compound  symmetry  case  method  remark  result  experiment
ThCr2Si2-type BaCo2As2  I4/mmm  spins alternating (100) planes  LDA  -  D(E) averaged from about 0.4 eV below to about 0.4 eV above EF 0.872 states/eV per atom; maximum site-projected spin moment 0.000 Bohr magnetons  -
ordered In₀.₅Al₀.₅Sb  Pmn2₁  +0.75% isotropic strain within the (100) plane  PBEsol  -  computed VBM–CBM gap 0.31 eV  -
TiMoS4  -  sheet  PBEsol  -  ΔEf -1.02 eV atom⁻¹  -
ordered In₀.₂₅Ga₀.₇₅Se₀.₅S₀.₅  P3m1  -  MACE-MPA-0+D3(BJ) (machine-learned potential)  without LO-TO splitting  maximum zone-center phonon frequency (no LO-TO splitting) 311 cm^-1  -
NiPt₂Rh  P3m1  -  LDA (VWN)  -  net magnetization 0.42 Bohr magnetons per atom  -
CuLa₂NiSb₄  P-4m2  -  SCAN  -  D(E) averaged from about 0.2 eV below to about 0.2 eV above EF 0.394 states/eV per atom  -
SiO2  P6222  -2% biaxial strain in the (0001) plane  GLLB-SC  doubtful  harmonic average of the effective mass of holes over crystal directions 2.566 m0  -
rhombohedral Sb  R-3m  initial structure: R-3m  rev-vdW-DF2  doubtful  D(E) averaged from about 0.4 eV below to about 0.4 eV above EF 0.182 states/eV per atom  -
Hf₃S₈V  P2/m  uniaxial strain ε = -1% along [010]  PBE+D3(BJ)  -  net magnetization 0.08 Bohr magnetons per atom  -
Ge₃IrLa  I4mm  +2% isotropic strain within the (001) plane  r2SCAN  -  a 4.537 Å; lattice constant c 9.922 Å; ρ 8.927 g/cc; mean distance to the closest neighbouring atom 2.611 Å; minimum distance from La to its nearest neighbors 3.279 Å; first-shell La bond distance (max.) 3.581 Å  unstrained Ge3IrLa (I4mm): a = 4.434 Å (single crystal, 300 K, single-crystal X-ray diffraction)
Ga₄PbTe₇  P-3m1  -4.5% isotropic strain within the (0001) plane  PBE+D3(BJ)  -  volume 26.3 Å^3/atom  -
La₅Si₃  I4/mcm  -  PBEsol  -  ΔEf -0.64 eV atom⁻¹  -